Calculated properties

Compound & Space group & experimental value & Functional & Remark & Result \\
\hline
Zr2Mo3Co & R-3m & - & r2SCAN & - & Neel temperature 120 K; mean field temperature 216 K; Curie Weiss temperature 75 K; fastest magnon speed 39 km/s \\
Zr$_{2}$VPt & P4/mmm, tetragonal & - & r2SCAN & - & Neel temperature 77 K; mean field temperature 149 K; Curie Weiss temperature 141 K; magnon bandwidth 81 meV \\
Ti$_{3}$PdPt$_{2}$ & Cmmm, orthorhombic & - & r2SCAN & - & Neel temperature 158 K; Curie Weiss temperature 241 K \\
YSc$_{2}$ & C2/m, monoclinic & - & r2SCAN & - & Neel temperature 136 K; mean field temperature 187 K; Curie Weiss temperature 95 K; magnon bandwidth 213 meV \\
TiCoIn$_{5}$ & P4/mmm, tetragonal & - & r2SCAN & The state that began with all its spins parallel has lost its moments, and lies 43 meV per spin above this order in r2SCAN, which is far less than parallel spins do in the model. So its spins don't follow the model, and none of these values can be relied on & Neel temperature 456 K; mean field temperature 553 K; magnon bandwidth 445 meV; fastest magnon speed 260 km/s \\
Sc$_{5}$TiAl$_{6}$ & Immm, orthorhombic & - & r2SCAN & - & Neel temperature 122 K; mean field temperature 209 K; Curie Weiss temperature 14 K; magnon bandwidth 228 meV; fastest magnon speed 80 km/s \\
Sc3FeAl3Ge2 & P-62m & - & r2SCAN & The state that began with all its spins parallel has lost its moments, and lies 52 meV per spin above this order in r2SCAN, which is far less than parallel spins do in the model. So its spins don't follow the model, and none of these values can be relied on & Neel temperature 118 K; slowest magnon speed 29 km/s \\
FeOF & Pmn2$_{1}$, orthorhombic & FeOF (P42/mnm): Néel temperature 317 K & r2SCAN & - & Neel temperature 404 K; mean field temperature 889 K \\
BaCoP & Cmce & - & r2SCAN & - & Neel temperature 40 K; mean field temperature 85 K; magnon bandwidth 263 meV; fastest magnon speed 110 km/s \\
MnCN$_{2}$ & R-3m, rhombohedral & - & r2SCAN & - & Neel temperature 74 K; mean field temperature 113 K; Curie Weiss temperature -335 K; magnon bandwidth 23 meV; fastest magnon speed 17 km/s; slowest magnon speed 3.3 km/s \\
La$_{2}$CoPtN & P4/mmm, tetragonal & - & r2SCAN & - & Neel temperature 339 K; fastest magnon speed 71 km/s; slowest magnon speed 40 km/s \\
CaCo$_{2}$GeAs & I4mm, tetragonal & - & r2SCAN & The state that began with all its spins parallel has moments of quite other sizes, and lies 10 meV per spin above this order in r2SCAN, which is far less than in the model. So its spins don't follow the model, and none of these values can be relied on & Neel temperature 127 K; mean field temperature 198 K; Curie Weiss temperature -179 K; magnon bandwidth 207 meV; fastest magnon speed 98 km/s \\
Ca2Ru2O7 & Ima2 & - & r2SCAN & - & Neel temperature 209 K; fastest magnon speed 20 km/s; slowest magnon speed 8.6 km/s \\
tetragonal AgNTi2Zr & P4/mmm & - & r2SCAN & - & Neel temperature 121 K; mean field temperature 143 K; Curie Weiss temperature 46 K; fastest magnon speed 36 km/s \\
Fr$_{2}$Mn$_{3}$S$_{4}$ & Ibam, orthorhombic & - & r2SCAN & - & Neel temperature 163 K; mean field temperature 989 K \\
EuIrSi$_{3}$ & I4mm, tetragonal & Néel temperature 51.8 K (for Eu, of the Eu moments, by heat capacity, on a polycrystal), Curie-Weiss temperature -17 K (for Eu, from the magnetic susceptibility, on a polycrystal) & r²SCAN+U & - & Neel temperature 35 K; mean field temperature 38 K; Curie Weiss temperature -19 K; magnon bandwidth 3.5 meV; fastest magnon speed 2.6 km/s; slowest magnon speed 1.4 km/s \\
KLiMnN$_{2}$ & C2/m, monoclinic & - & r2SCAN & - & Neel temperature 170 K; Curie Weiss temperature -123 K \\
Li4CrOsO6 & C2 & - & r2SCAN & - & Neel temperature 134 K; mean field temperature 264 K; Curie Weiss temperature -268 K; magnon bandwidth 49 meV; fastest magnon speed 16 km/s \\
RbCr$_{5}$O$_{8}$ & C2/m, monoclinic & - & r2SCAN & - & Neel temperature 88 K; mean field temperature 334 K; Curie Weiss temperature -271 K \\
TiFeGe2 & P4/nmm & - & r2SCAN & - & Neel temperature 780 K; mean field temperature 1650 K; magnon bandwidth 721 meV \\
Sr2MnGaO5 & Ima2 & - & r2SCAN & - & Neel temperature 148 K; mean field temperature 227 K; Curie Weiss temperature -224 K; magnon bandwidth 33 meV; fastest magnon speed 14 km/s; slowest magnon speed 9.0 km/s \\
MnAlW2O8 & P-1 & - & r2SCAN & - & Neel temperature 97 K; slowest magnon speed 1.4 km/s \\
Y$_{2}$MnCo$_{2}$ & Immm, orthorhombic & - & r2SCAN & - & Neel temperature 318 K; Curie Weiss temperature 6.5 K \\
Mg$_{3}$MnO$_{4}$ & I4/mmm, tetragonal & - & r2SCAN & - & Neel temperature 106 K; magnon bandwidth 26 meV \\